DFT results

With r2SCAN+D4, we obtain for CuGa2F7 (C2/c) a ΔEf of -2.54 eV per atom.
Calculations on NbWTc2 (Fm-3m, no. 225) with r²SCAN yield a net magnetic moment μ of 0.00 μB/atom.
With r²SCAN, we obtain for the ThPtSi3 (110) surface (I4mm, no. 107) a γ_surf of 1.18 J/m2.
Calculations on Ga2SnSe3 (R3m, no. 160) with r2SCAN+rVV10 with independent particles and HSE06's gap, at long wavelengths yield a long-wavelength birefringence in the independent-particle approximation of 0.090 and a static refractive index in the independent-particle approximation of 2.77.
With r2SCAN+rVV10, we obtain for Na2Te2 (P63/mmc) a net magnetic moment μ of 0.00 μB/atom.
With r2SCAN with independent particles and HSE06's gap, where absorption reaches 1 per μm, we obtain for ZnSnO2 (P2_1/c, no. 14) (remark: by direct transitions alone, 0.05 eV above the indirect gap) an absorption onset (α = 1 μm⁻¹) of 3.32 eV.
With r2SCAN+rVV10, we obtain for Pd2P3S (Pbcn, no. 60) an atomic volume of 17.4 Å³ per atom.
With r²SCAN, we obtain for Ca3Ga2Si3O12 garnet an atomic volume of 10.8 Å³ per atom. When it is measured, the volume is 10.85 Å³/atom (diffraction).
With r2SCAN+rVV10, we obtain for a (001)-oriented surface of (SF3)(BF4) (I-42m, no. 121) a γ_surf of 0.08 J/m2.
With r2SCAN+U+rVV10, we obtain for delafossite CuGaO2 a net magnetic moment μ of 0.00 μB/atom.
Calculations on γ-MoC (P-6m2, no. 187) with r²SCAN yield a ΔEf of -0.16 eV per atom. Experimentally, MoC (P-6m2) has a formation enthalpy of -8.4 kJ/mol (simple hexagonal, 298 K).
With r²SCAN, we obtain for CsTi4Ge2Si2Te4 (Cmm2, no. 35) a bulk elastic modulus of 43 GPa.